First-principles data

SnSb [P6/mmm, no. 191], periodic 4/4 multilayer
functional: PBEsol
N(E) within ~0.4 eV of EF: 0.529 states/eV per atom

CuTaO3 [R-3c, no. 167]
functional: SevenNet-0+D3(BJ) (machine-learned potential)
arithmetic mean of the Voigt and Reuss shear moduli: 60.15 GPa
Hill Young's modulus EH: 165.3 GPa
elastic stiffness c11: 333.0 GPa
elastic stiffness c12: 206.0 GPa
elastic stiffness c13: 168.6 GPa
elastic stiffness c33: 251.6 GPa

GaSe, sheet, two layers, turned 180°, Se over a hollow
functional: HSE06
EA: 3.6 eV

TiGaAl2Sb2As2 [P-4m2], 2 + 2 superlattice
functional: PBE
E_form: -0.2 eV per atom

HfVO4 [P-42_1m, no. 113], periodic 2/2 multilayer
functional: PBEsol
calculated density: 7.293 g cm⁻³
mean NN distance: 1.942 Å
unit-cell parameter a: 4.684 Å
c: 6.091 Å
V–neighbour distance averaged over the 6 closest atoms: 1.940 Å
Hf–neighbour distance averaged over the 6 closest atoms: 2.075 Å

W4GeSi7 [Imm2, no. 44]
functional: SevenNet-l3i5 (machine-learned potential)
E_form: -0.3 eV per atom

BiSbSe3, ultrathin sheet, double layer, interlayer rotation 180°, Se over a subsurface Se site
functional: vdW-DF-C09
binding energy per unit area between the two layers: 0.402 J m-2

BiSbTe3, ultrathin sheet
functional: HSEsol
remark: doubtful
VBM depth below vacuum: 5.4 eV

NaLiTaNbO6 [R3], 2 + 2 superlattice
functional: PBE
average volume per atom: 12 Å^3/atom

Pt [Fm-3m, no. 225]
functional: PBE
unit-cell parameter a: 3.968 Å
calculated density: 20.75 g cm⁻³
mean NN distance: 2.806 Å
Pt–neighbour distance averaged over the 12 closest atoms: 2.806 Å
measured: a = 3.923 Å (cubic, 300 K), density = 21.45 g/cm³ (pure)

VNbO4 [I-4m2, no. 119]
functional: PBEsol
unit-cell parameter a: 3.857 Å
c: 9.642 Å
calculated density: 4.812 g cm⁻³
mean NN distance: 1.969 Å
Nb–neighbour distance averaged over the 6 closest atoms: 1.980 Å

In2AlGaSb4 [Pm], 2 + 2 superlattice
functional: r2SCAN
E_form: -0.2 eV per atom

NiAgCu2 [I4/mmm]
functional: EAM (force field)
average volume per atom: 13 Å^3/atom

Zn4TeSSe2 [P3m1, no. 156], periodic 1/1 multilayer
functional: r2SCAN
calculated density: 5.149 g cm⁻³
mean NN distance: 2.435 Å
unit-cell parameter a: 4.035 Å
c: 13.25 Å
S–neighbour distance averaged over the 4 closest atoms: 2.404 Å
Te–neighbour distance averaged over the 4 closest atoms: 2.580 Å

BaLaSi4 [P6/mmm, no. 191]
functional: PET-OMAD-S (machine-learned potential)
arithmetic mean of the Voigt and Reuss shear moduli: 29.13 GPa
Hill Young's modulus EH: 75.37 GPa
elastic stiffness c11: 90.15 GPa
elastic stiffness c12: 59.48 GPa
elastic stiffness c13: 37.08 GPa
elastic stiffness c33: 101.7 GPa

GeSe2, sheet, two layers, parallel, Se over a deeper Se
functional: LDA (VWN)+SOC
N(E) within ~0.2 eV of EF: 0.293 states/eV per atom

Ga2NP [R3m, no. 160]
functional: PBE
theoretical Eg: 0.0 eV

MnFeCoNi2 [Pm], 1 + 1 superlattice
functional: RPBE
remark: doubtful: it includes the strain energy of another functional's geometry
E_form: 0.0 eV per atom

TiCoSi [Pnma]
functional: PBEsol
unit-cell parameter a: 6.056 Å
lattice parameter b: 3.675 Å
c: 6.812 Å
calculated density: 5.910 g cm⁻³
mean NN distance: 2.369 Å
Ti–neighbour distance averaged over the 16 closest atoms: 2.842 Å
measured: a = 6.1 Å (powder, Guinier X-ray diffraction, on the paper's own axes)

InBiPBr, ultrathin sheet, 2L, parallel, top-layer Bi over bottom-layer Br
functional: LDA
remark: doubtful
work function: 5.4 eV

In2Ga2SSe3 [P3m1, no. 156]
functional: PET-OMat-S+D3(BJ) (machine-learned potential)
E_form: -0.5 eV per atom

TaNbC2 [P-3m1, no. 164]
functional: PBEsol
N(E) within ~0.4 eV of EF: 0.415 states/eV per atom

Hf2SiGeO8 [I-4, no. 82]
functional: PBE
remark: doubtful: it includes the strain energy of another functional's geometry
E_form: -2.8 eV per atom

InGaSe2, ultrathin sheet
functional: PBE+D3
E_form: -0.5 eV per atom

YTaSiGe [Pmc2_1, no. 26], periodic 1/1 multilayer
functional: r²SCAN+rVV10
remark: doubtful: it includes the strain energy of another functional's geometry
E_form: -0.5 eV per atom

Co2PtCu [P2/m]
functional: PBE
N(E) within ~0.4 eV of EF: 1.168 states/eV per atom
spin polarization ratio near the Fermi energy: -65.47 %
maximum atom-resolved spin moment: 1.831 Bohr magnetons

K2TaNbO6 [R3m, no. 160]
functional: BLYP
E_form: -2.8 eV per atom

Sn2SiGeC4 [P3m1, no. 156], periodic 2/2 multilayer
functional: PBE
harmonic average of the effective mass of holes over crystal directions: 0.413 m_0

InGaTe2, ultrathin sheet, 2L, parallel, top-layer Te over bottom-layer Ga
functional: r²SCAN+D4
binding energy per unit area between the two layers: 0.194 J m-2

Al2AsBi [P-4m2, no. 115]
functional: PBEsol
arithmetic mean of the Voigt and Reuss shear moduli: 29.84 GPa
Hill Young's modulus EH: 75.93 GPa
elastic stiffness c11: 102.5 GPa
elastic stiffness c12: 22.97 GPa
elastic stiffness c13: 41.64 GPa
elastic stiffness c33: 82.73 GPa

SnSTe, ultrathin sheet, bilayer, 0° twist, Te atop Te
functional: LDA
remark: doubtful
work function: 5.7 eV

SnMoNi6 [P21/m], 2 + 2 superlattice
functional: PET-OMat-S (machine-learned potential)
B0: 190 GPa